Simulation summary

- orthorhombic MnHPO4·H2O [Ama2]: r2SCAN+U+rVV10 ferromagnetic stabilization energy relative to the lowest competing magnetic order -10.5 meV per magnetic atom
- trigonal CuI [P-3m1]: r²SCAN calculated direct band gap 2.14 eV; vs observed: CuI (F-43m): band gap 2.95 eV
- tetragonal FeMn2Ni [P4/mmm]: r²SCAN calculated density 7.25 g/cm³, E_compound − E_competing phases 85 meV per atom, cohesive energy of the solid 4.01 eV/atom, DOS(EF) 0.50 per eV per atom
- tetragonal GeMnNa2S4 [I-4]: r²SCAN incompressibility 32 GPa
- monoclinic BCdCuS3 [Cc]: HSEsol cell volume per atom 17 A^3/atom
- hexagonal BCaPt2 [P6222]: r²SCAN heat of formation -0.9 eV/atom
- cubic BeCsF3 [Pm-3m]: r2SCAN0 calculated band gap Eg 8.9 eV
- monoclinic Br3MoRb [C2/c]: r2SCAN+U+rVV10 calculated direct band gap 2.49 eV
- rhombohedral CuIK2O6 [R3]: r²SCAN heat of formation -1.0 eV/atom
- monoclinic NOP [Cc]: HSE calculated direct band gap 6.99 eV
- tetragonal Pt5SiSn [P4/mmm]: r²SCAN cell volume per atom 16 A^3/atom
- rhombohedral BCa2ClN2 [R-3m]: r2SCANh cell volume per atom 18 A^3/atom; vs observed: BCa2ClN2 (Pnma): volume 16.94 Å³/atom (diffraction)
- orthorhombic S6TlYZr [Pmmm]: r2SCAN+rVV10 cell volume per atom 23 A^3/atom
- MnP [P4/nmm]: r²SCAN heat of formation -0.3 eV/atom; vs observed: MnP (Pnma): formation enthalpy -103.9 kJ/mol (powder)
- monoclinic FeMnN3Si [C2]: r²SCAN magnetic moment 0.0 μB per atom
- orthorhombic HMnNiO3 [Cmc21]: r2SCAN+U cell volume per atom 9 A^3/atom
- monoclinic Al2Ca3P4 [C2/c]: r²SCAN calculated band gap Eg 1.6 eV
- monoclinic Ho2MnNiO6 [P21/c]: r2SCAN+U (remark: 4f levels left out) calculated band gap Eg 2.1 eV
- NiO3Pr perovskite [Pnma]: r2SCAN+U calculated density 7.30 g/cm³, E_compound − E_competing phases -47 meV per atom, DOS(EF) 0.04 per eV per atom
- tetragonal AsSbU [P4/nmm]: r2SCAN+rVV10 calculated band gap Eg 0.0 eV
- tetragonal GaLi3P2 [I-42d], NSP calculation: GGA-PBE heat of formation -0.7 eV/atom
- BaPbV2O6 [Pmm2]: r2SCAN+U cell volume per atom 13 A^3/atom
- orthorhombic AsCoV [Pnma]: GGA-PBE calculated density 7.93 g/cm³, E_compound − E_competing phases -52 meV per atom, cohesive energy of the solid 4.88 eV/atom, DOS(EF) 0.32 per eV per atom
- tetragonal HfPd2Rh [P4/mmm]: r²SCAN cell volume per atom 16 A^3/atom